| Compound | Symmetry | System | Functional | Remark | Result | expt. |
|---|---|---|---|---|---|---|
| HfZrTi2O8 | Cmm2 | +0.5% uniaxial strain along [100] | DFT (PBEsol) | doubtful: the result may have an error that comes from the set-up or the analysis | average electron effective mass 1.90 mₑ | - |
| caesium silver bismuth chloride double perovskite | - | - | LAK | - | cell volume per atom 32.3 Å3/atom | volume = 31.43 Å³/atom (293 K, diffraction) |
| sodium monosulfide | P63/mmc | - | DFT (PBEsol) | - | cell volume per atom 20.0 Å3/atom | Na2S (Fm-3m): volume = 23.39 Å³/atom (diffraction) |
| WMo2 | Fmmm | - | rev-vdW-DF2 | - | cell volume per atom 15.8 Å3/atom | - |
| Sr3FeVO7 | I4mm | - | PBE+U | - | a-axis length 3.892 angstrom; c-axis lattice parameter 20.94 angstrom | - |
| PbAgOF | P4/nmm | - | DFT (PBE) | - | ΔEf -0.96 eV atom⁻¹ | - |
| Gd2Rh5B4 | Fmmm | - | PBE+U | - | ΔEf -0.70 eV atom⁻¹ | - |
| MgZnSe2 | P63mc | at 8 GPa | HSE06@PBE | - | calculated lowest direct bandgap 3.266 eV | - |
| ScInAl2O6 | R3 | +2% biaxial strain in the (10-10) plane | DFT (PBEsol) | - | average electron effective mass 0.40 mₑ | - |
| rhodochrosite (manganous carbonate) | - | under +1.5% shear between [0001] and [11-20] | DFT-LDA | not the ground state | highest spin moment of any atom 4.822 μ_B | unstrained MnCO3 (calcite, R-3c): ordered moment = 5 μB (for Mn) |
| TaNbAl6 | P4/mmm | - | DFT (PBEsol) | - | ΔEf -0.21 eV atom⁻¹ | - |
| SiC | P63/mmc | - | WC | - | density of electronic states g(E) within roughly 0.2 eV on either side of the Fermi level 0.119 states/eV per atom | - |
| InGa3Al2P6 | P3m1 | - | DFT (r2SCAN) | - | hole effective mass mh* harmonically averaged over directions 0.371 mₑ | - |
| Ga3AlNAs3 | Cm | - | PET-OMAD-S (machine-learned potential) | - | ΔEf -0.30 eV atom⁻¹ | - |
| Sn2SiGe7C10 | C2 | under +1.5% shear between [100] and [001] | DFT (PBE) | - | hole effective mass mh* harmonically averaged over directions 0.368 mₑ; E_strain 1.527 meV atom⁻¹; τ 2.535 GPa | - |
| CuAl3 | C2/m | uniaxially strained by +1.2% along [100] | DFT (PBEsol) | - | a-axis length 9.089 angstrom; cell parameter along the b axis 2.788 angstrom; c-axis lattice parameter 4.760 angstrom; ρ_calc 4.061 g/cm^3; average nearest-neighbor distance 2.659 angstrom; shortest bond length from Cu to its first coordination sphere 2.643 angstrom | - |
| Ag3Zn | Pm-3m | using the Hg3Zn cell parameters | PW91 | - | calculated band-gap energy 0.00 eV | - |
| In3GaN4 | C2/m | +0.8% biaxial strain in the (001) plane | DFT (PBEsol) | - | calculated lowest direct bandgap 0.888 eV | - |
| SiGe | P3m1 | +0.8% biaxial strain in the (0001) plane | GFN1-xTB (tight binding) | - | lowest ω_opt(Γ) (< 0 if imaginary) 48.40 1/cm | - |
| CsSnBrI2 perovskite | P4/mmm | under biaxial strain of -0.75% in the (001) plane | rev-vdW-DF2 | - | cell volume per atom 45.8 Å3/atom | - |
| Mg2PBr | P3m1 | - | hybrid DFT (HSE06) | - | calculated band-gap energy 2.63 eV | - |
| Ni3Au | Imm2 | - | MACE-MPA-0 (machine-learned potential) | - | cell volume per atom 12.8 Å3/atom | - |
| elemental gallium | I-43d | under biaxial strain of -1% in the (111) plane | PET-OMAD-S (machine-learned potential) | - | cell volume per atom 17.8 Å3/atom | unstrained Ga (Cmcm): volume = 18.68 Å³/atom (257 K, diffraction) |
| B2 caesium chloride | - | under biaxial strain of +0.5% in the (001) plane | DFT-LDA | - | cell volume per atom 31.3 Å3/atom | unstrained CsCl (Pm-3m): volume = 35.04 Å³/atom (diffraction) |